Simulation summary

MnP-type vanadium monosulfide by MS-PBEl → density of states within about 0.4 eV of the Fermi level 0.793 states/eV per atom
CuHg2BS4 (I-4) by r2SCAN meta-GGA → lowest optical phonon at the zone centre (negative if imaginary) 34.89 cm⁻¹
BaBePH (P3m1) by MACE-MPA-0 (machine-learned potential) → formation energy -0.66 eV per atom
LaAuS3 (P21/m) by DFT (PBEsol) → transverse speed of sound in a polycrystal 1.510 km/s, elastic Debye temperature 175.1 K
NaAsS2 (C2/c) by DFT (PBEsol) → computed band gap 1.08 eV; vs experiment: NaAsS2 (P21/c): band gap 2.23 eV
TiAuZn4 (P6/mmm) by DFT (PBEsol) → lowest optical phonon at the zone centre (negative if imaginary) 53.62 cm⁻¹, resistivity from phonons at 300 K (in the basal plane) 27.10 μΩ cm, resistivity from phonons at 300 K (along c) 14.35 μΩ cm, electron-phonon coupling constant λ 0.382, electrons' mean free path at 300 K 5.889 nm
AuGa2AlSb4 (C2/m) by DFT-LDA → density of states within about 0.2 eV of the Fermi level 0.499 states/eV per atom
NaAuHPS4 (P1) by DFT (PBEsol) (remark: doubtful: the cell and its end members may not have kept one structure) → energy of mixing from Au2HPS4 and Na2HPS4 in the P1 structure -0.812 meV/atom
SnSi5 (P3m1) by PET-MAD-S 1.6 (machine-learned potential) (remark: without LO-TO splitting) → highest zone-center phonon 495 cm⁻¹
MnPt5 (Cmmm) by DFT (PBEsol) → volume 14.7 Å³ per atom
TiNbMoGa (Cmm2) by r2SCAN meta-GGA → density of states within about 0.4 eV of the Fermi level 0.478 states/eV per atom
ZrTiS4 (Imma) by WC (remark: doubtful: the cell and its end members may not have kept one structure) → energy of mixing from TiS2 and ZrS2 in the Fd-3m structure 10.66 meV/atom